Simulation summary

Ca3Pd2Au7 in C2/m by HSE06 → calculated Eg 0.00 eV
LiCu2Si in Fm-3m by HSE06 → calculated Eg 0.00 eV
Sc3PdAl3Si2 in P-62m, (10-10) surface, 5.7-Å-thick slab by WC → calculated Eg 0.00 eV
Au2In6Sn in P-3m1 by PBEsol → calculated Eg 0.00 eV
Ta2RuCoSi2 in R-3m, (11-20) surface, 7.8-Å-thick slab by HSE06 → calculated Eg 0.00 eV
PtAgBi2 in P-3m1, (10-10) surface, 7.7-Å-thick slab by BLYP → calculated Eg 0.00 eV
Ra2PdO3 in Immm, (001) surface, 6.7 Å film by HSE12s → calculated Eg 2.07 eV
CuInS2 in Pnma, (100) surface, 19.2-Å-thick slab by SOGGA → calculated Eg 0.64 eV [lab value: bulk CuInS2 (chalcopyrite, I-42d): band gap 1.53 eV (single crystal, 300 K, spectroscopic ellipsometry)]